1. RhPdNiAl (space group F-43m), (110) surface, 6.3 Å film: HSE12s calculated band gap 0.0 eV
2. Pb3SSeTe (space group #12): GGA-PBEsol calculated band gap 0.2 eV
3. Ge5S2Se2Te (11-20) surface (space group #160), 5.9 Å thick film: HSE calculated band gap 1.3 eV
4. Ta5Mo4Ni (110) surface (space group #123), 6.8 Å thick film: HSE calculated band gap 0.0 eV
5. Sr4Mg3Ag (space group P4/mmm), (110) surface, 5.7 Å film: HISS calculated band gap 0.0 eV
6. TiSn3S3Se5 (space group #6), two-dimensional (2D) nanosheet, 2-layer slab: HSE06+D3 calculated band gap 0.8 eV
7. AgCu2GaS4 (space group #31): r2SCAN+SOC calculated band gap 0.0 eV
8. Al2PSb (110) surface (space group #122), 10.3 Å thick film: HSE calculated band gap 1.3 eV
9. Ni3Ga2Al (110) surface (space group #123), 8.1 Å thick film: HSE12 calculated band gap 0.0 eV
10. RhPt5 (space group P4/mmm): HSE calculated band gap 0.0 eV
11. Ni8Sn2Sb (001) surface (space group #71), 10.9 Å thick film: GGA-PBEsol calculated band gap 0.0 eV
12. IrCo (001) surface (space group #62), 10.3 Å thick film: HISS calculated band gap 0.0 eV
13. Ba2PdGe (11-20) surface (space group #160), 9.0 Å thick film: r²SCAN calculated band gap 0.0 eV
14. Mg2HfPt3 (10-10) surface (space group #164), 11.8 Å thick film: rev-vdW-DF2 calculated band gap 0.0 eV
15. La4Al3GaO12 (space group P-1): HSE calculated band gap 5.5 eV
16. Mg3N2 (11-20) surface (space group #167), 10.8 Å thick film: HSE calculated band gap 1.4 eV; vs measured: bulk Mg3N2 (Ia-3): band gap 2.8 eV